First-principles data

As measured, PtS (P42/mmc) has a volume of 18.36 Å³/atom (diffraction). Within r2SCAN meta-GGA, PtS (F-43m, no. 216) is found to have a volume of 19.4 Å^3/atom.

IrRh$_{2}$Pt$_{12}$ (I4/m, no. 87) (at 10 GPa) was studied in r2SCAN meta-GGA, where its volume equals 14.6 Å^3/atom.

Zr2N2O (C2/m) (+1% biaxial strain in the (100) plane) was studied in r2SCAN meta-GGA, where its volume equals 12.3 Å^3/atom.

Ir7Co (I4/mmm) was studied in DFT (PBEsol), where its volume equals 13.7 Å^3/atom.

Au$_{7}$Ag (Fm-3m, no. 225) was studied in DFT (PBEsol), where its volume equals 17.0 Å^3/atom.

Within r2SCAN meta-GGA, Pb$_{2}$Y$_{2}$ZnW$_{2}$O$_{12}$ (R-3, no. 148) (+1% biaxial strain in the (0001) plane) is found to have a volume of 12.8 Å^3/atom.

InB$_{4}$N$_{2}$P$_{3}$ (R3m, no. 160) was studied in BEEF-vdW, where its volume equals 11.5 Å^3/atom.

Zr3Ti2Si3 (Cmcm) (-1% biaxial strain in the (100) plane) was studied in PET-OMat-S (machine-learned potential), where its volume equals 17.8 Å^3/atom.

Mo$_{3}$S$_{4}$Te$_{2}$ (P-3m1, no. 164) was studied in r2SCAN+rVV10, where its volume equals 20.3 Å^3/atom.

Within r2SCAN meta-GGA, Na3MnO4 (I-42m) is found to have a volume of 13.4 Å^3/atom.

Within HSE06 hybrid DFT, Y$_{2}$ScGaN$_{4}$ (Pmm2, no. 25) is found to have a volume of 12.5 Å^3/atom.

Within DFT (PBEsol), MoCo$_{4}$Pt (F-43m, no. 216) is found to have a volume of 11.6 Å^3/atom.

Zr$_{2}$Mo$_{2}$C$_{3}$N (R-3m, no. 166) was studied in SevenNet-l3i5 (machine-learned potential), where its volume equals 11.7 Å^3/atom.

Within DFT (PBEsol), Mn2Rh5Cu (I4/mmm) (remark: not the ground state) is found to have a volume of 13.0 Å^3/atom.

Experimentally, CuNbO3 (C2/m) has a volume of 13.54 Å³/atom (diffraction). CuNbO$_{3}$ (R-3, no. 148) was studied in DFT (PBEsol), where its volume equals 11.1 Å^3/atom.

NiTaF$_{6}$ (P4/mmm, no. 123) (P4/mmm order with 67% unlike pairs) was studied in MACE-MPA-0 (machine-learned potential), where its volume equals 16.1 Å^3/atom.

ordered In$_{0.2}$Ga$_{0.8}$N (Cm, no. 8) (at 1.5 GPa) was studied in DFT (PBEsol), where its volume equals 12.0 Å^3/atom.

AgNi$_{3}$Au$_{3}$In$_{3}$ (P3m1, no. 156) was studied in DFT (PBEsol), where its volume equals 17.2 Å^3/atom.

FrKNaAs (P-3m1, no. 164) was studied in r2SCAN meta-GGA, where its volume equals 39.6 Å^3/atom.

SrPd$_{2}$Sn$_{2}$ (P4/nmm, no. 129) was studied in DFT (PBEsol), where its volume equals 22.7 Å^3/atom.

In experiments on GaP (F-43m), the volume is 20.24 Å³/atom (diffraction). GaP (R-3m) was studied in DFT (PBEsol), where its volume equals 20.2 Å^3/atom.

Pb$_{4}$Sn$_{3}$Se$_{7}$ (R3m, no. 160) was studied in DFT (PBEsol), where its volume equals 27.4 Å^3/atom.

Within CHGNet 0.3.0 (machine-learned potential), Rh$_{5}$Al$_{3}$ (Cmmm, no. 65) (+1% biaxial strain in the (010) plane) is found to have a volume of 14.0 Å^3/atom.

As measured, ZrP2O6H2 (P-3m1) has a volume of 12.89 Å³/atom (diffraction). ZrP$_{2}$O$_{6}$H$_{2}$ (P-3m1, no. 164) was studied in DFT-LDA, where its volume equals 12.0 Å^3/atom.